Calculated properties

Formula & Space group & Case & Functional & Remark & Result & expt. \\
\hline
Na$_2$Bi$_2$S$_3$Se & #44 & uniaxial [001] strain of -1.6% & PBE & - & distance from S to its farthest first-shell neighbor 3.066 Å; mean strain normal to the load axis 0.164 % & - \\
MgFe$_2$O$_4$ & #141 & -2.4% uniaxial deformation along [100], cell otherwise fixed & PBEsol & doubtful & E$_{strain}$ 5.154 meV per atom & - \\
MoC$_2$ & #180 & - & PBE & - & density 7.542 g/cm^3; average nearest-neighbour interatomic distance 2.144 Å; lattice constant a 4.097 Å; c 5.451 Å; avg. NN distance at the C site (10 neighbors) 2.283 Å & - \\
WMo3 & Pmma & +2.4% uniaxial strain along [001] & PBEsol & - & density of states within about 0.2 eV of the Fermi energy 0.587 states/eV per atom; E$_{strain}$ 8.390 meV per atom; uniaxial stress (tension positive) 7.879 GPa & - \\
Sr2Zr2P3Cl3 & Amm2 & at 1 GPa & PBE & - & lattice constant a 6.117 Å; length of lattice vector b 6.211 Å; c 12.75 Å; density 3.819 g/cm^3; average nearest-neighbour interatomic distance 2.658 Å; minimum first-shell distance around P 2.270 Å & - \\
2H-SnS$_2$ & - & uniaxial [11$\bar{2}$0] strain of -3% & SevenNet-l3i5+D3(BJ) (machine-learned potential) & - & E$_{strain}$ 6.841 meV per atom; uniaxial stress (tension positive) -3.333 GPa & - \\
RbZn$_4$As$_3$ & #123 & - & HSE06 & - & calculated smallest direct gap 0.721 eV & band gap = 0.58 eV (polycrystal, Arrhenius fit of intrinsic resistivity above 595 K) \\
Eu$_3$PtPd$_6$B$_2$ & #166 & - & PBE+U & - & ΔE$_f$ -0.63 eV per atom & - \\
anatase-type ZrO$_2$ & - & - & PBE & doubtful: it includes the strain energy of another functional's geometry & ΔE$_f$ -3.40 eV per atom & ZrO2 (monoclinic, P21/c): formation enthalpy = -1100.6 kJ/mol (298 K) \\
MgHg$_5$S$_3$Se$_3$ & #156 & - & SevenNet-0 (machine-learned potential) & - & ΔE$_f$ -0.36 eV per atom & - \\
Rb$_2$MoCl$_6$ & #225 & - & HSE06 & - & calculated electronic band gap 0.00 eV & - \\
Sn2GeSiO8 & P3m1 & - & MACE-MPA-0 (machine-learned potential) & - & ΔE$_f$ -1.74 eV per atom & - \\